compound  space group  system  functional  remark  result  measured
Cr + Kr system (two neutral atoms in free space)  -  lowest electronic state found, spin-unrestricted  scalar-relativistic MP2  unlike r2SCAN's  net number of unpaired spins (0.7 Å apart) 0.00  -
short-circuited SrRuO3/BaTiO3/SrRuO3 (001) capacitor with a tetragonal P4mm film and SrO-terminated electrodes  -  17 cation planes thick, ending in TiO2, at -2% biaxial strain, cubic perovskite SrRuO3 strained to fit the film, abrupt single-domain model, at the interface that the polarization points away from  r2SCAN+rVV10  not checked against measurements  distance from the film's outermost cations to the electrode's first plane 2.01 Å; buckling of the electrode's first plane 0.12 Å; Bader charge of the nearer half of the electrode 1.83 e/nm²; mean Bader charge of the film's outermost O -1.30 e; greatest height of the film's O beyond its outermost cations 0.14 Å  -
t-phase HfO2 (P42/nmc) with 12.5% Fe (cation-site basis) and 3.12% compensating O vacancies (O-site basis)  -  stress-free, one quasi-random Hf28Fe4O62 cell  r2SCAN meta-GGA  not checked against measurements; the tetragonal cell is distorted, and is tetragonal only on average  mean optical permittivity 4.89  -
amorphous In-Zn oxide (In:Zn = 1:1)  -  O atom (bonded to 1 In and 3 Zn; 3.57 Å from the defect) at an O vacancy holding one H (charge +1; as H on metal; the missing O was bonded to 1 In and 3 Zn; nearest metals Zn at 1.9 Å, Zn at 2.0 Å, Zn at 2.2 Å, In at 2.4 Å and Zn at 3.0 Å)  r2SCAN meta-GGA  such values missed their lab check; a learned potential made the glass; the sign means little, as η is near 1  quadrupole coupling C_Q of ¹⁷O -2.93 MHz; field-gradient asymmetry η 0.93  -
interstitial oxygen impurity at the Σ9 (114)[1-10] symmetric tilt grain boundary in body-centred cubic tungsten  -  one O atom per 0.21 nm² of boundary, pulled along its normal at 0 K with the lateral lattice held, 34-site bicrystal 4.5 Å across at its narrowest with boundaries 13 Å apart, strain counted from the clean bicrystal's length  r2SCAN meta-GGA  -  distance between the O-W neighbours that the load stretches most (at 0% strain) 2.18 Å; radius of the largest void, to the nearest nucleus (at 0% strain) 2.1 Å  -
hexagonal MgAu2Ga  P63/mmc  -  r2SCAN meta-GGA  -  lattice constant a 4.3851 Å; lattice constant c 8.687 Å  a = 4.402, c = 8.54 Å (297 K, diffraction)
AlMe2Cl adsorbed on bare rutile GeO2(110)  -  coverage 0.93 per nm², intact  rev-vdW-DF2//r2SCAN+rVV10  not checked against measurements; depends on the slab's thickness; at best metastable, as a reacted form is lower in r2SCAN+rVV10  adsorption energy (against half a free [AlMe2Cl]2 molecule) -1.43 eV  -
Ti(HCl)NCl* formation from Ti(NH)Cl2* on N/Ti-terminated TiN(100)  -  -  harmonic transition-state theory on optB88-vdW//rev-vdW-DF2  the same calculation in rev-vdW-DF2 missed its lab check on barriers  log10 of the forward rate constant in s⁻¹ (200 °C) -17.6; log10 of the forward rate constant in s⁻¹ (300 °C) -12.1; log10 of the forward rate constant in s⁻¹ (400 °C) -8.3; log10 of the backward rate constant in s⁻¹ (300 °C) 11.7  -
clean 2×1 two-atomic-layer Ge film on Si(001)  -  reaction Si2H6(g) → Si2H5* + H* (dissociative adsorption) at the two atoms of one dimer (bare Ge and bare Ge), 2.36 nm² cell  transition-state theory on HSE06-D3(BJ)//r2SCAN+rVV10  r2SCAN+rVV10 missed its lab check on barriers  log10 of the rate constant of crossing the barrier in s⁻¹ (from the adsorbed state, 800 °C) 9.3; log10 of the rate constant of crossing the barrier in s⁻¹ (from the adsorbed state, 1000 °C) 9.8  -
epitaxial two-monolayer Co film constrained to the in-plane lattice of its Cu(111) substrate  -  -  DFT (PBEsol)  the added element's arrangement is assumed  d-band centre of top-layer Co relative to the Fermi level -1.36 eV  -
t-phase (P42/nmc) ZrO2 with La and Ti dopants on 12.5% and 6.25% of the cation sites and compensating vacancies on 3.12% of the O sublattice  -  stress-free, one quasi-random Zr26La4Ti2O62 cell  r2SCAN+rVV10  the tetragonal cell is distorted, and is tetragonal only on average  effective coordination number of La 7.7; mean bond length of La 2.441 Å; effective coordination number of Zr 6.7; mean bond length of Zr 2.154 Å; effective coordination number of Ti 4.2; mean bond length of Ti 1.879 Å  -
fluorinated monoclinic HfO2(-111) with a surface F density of 18.3 × 10¹⁴ cm⁻²  -  surface F atom (bonded to 3 Hf; 1.4 Å below the surface's top heavy atom; one of 3 alike)  r2SCAN+rVV10  the surface is metastable, as it has a lower form  shortest bond length F-Hf 2.05 Å; longest bond length F-Hf 2.42 Å  -
bixbyite diindium trioxide  Ia-3  indium-site vacancy, charge +2, spin 3/2, on the In site with 6 O at a mean 2.19 Å, about C2 symmetry, nucleus: O with 3 In at 2.17 to 2.27 Å, with the most spin, mean of 2 alike  PBEsol on HSE06 geometries  a lower, rearranged state exists; the state is in doubt; the ground state is unsure; not a gapped ground state in this method  isotropic ¹⁷O hyperfine coupling a -6.63 MHz; axial ¹⁷O hyperfine coupling b (A∥ = a + 2b) -27.1 MHz; quadrupole coupling eQVzz/h of ¹⁷O -7.11 MHz; net spin on the atom (in its Voronoi cell) 0.573 electrons  -
the gas-phase dissociative ionization e⁻ + SiCl(OH)2 → Si(OH)2 + Cl⁺ + 2 e⁻  -  -  PBE0-D3(BJ)//ωB97X-D3(BJ)  not checked against measurements  thermochemical threshold energy at 0 K 15.86 eV  -
gas-phase reaction AsH2(OEt) → AsH2(OH) + C2H4  -  -  r2SCAN-D4//PBE0-D3(BJ)  not checked against measurements  activation enthalpy at 298 K (one step) 239.4 kJ/mol  -
face-centered cubic iridium  -  vacancy-assisted diffusion of substitutional tantalum on iridium sites, path: the lowest for long-range travel  RPBE  a rival form or path lies close; the same calculation in PBEsol missed its lab check  lowest principal value of the saddle's elastic dipole less the ground state's orientation average (positive if it expands the crystal) -3.9 eV; middle principal value of the saddle's elastic dipole less the ground state's orientation average (positive if it expands the crystal) 6.3 eV; highest principal value of the saddle's elastic dipole less the ground state's orientation average (positive if it expands the crystal) 19.3 eV  -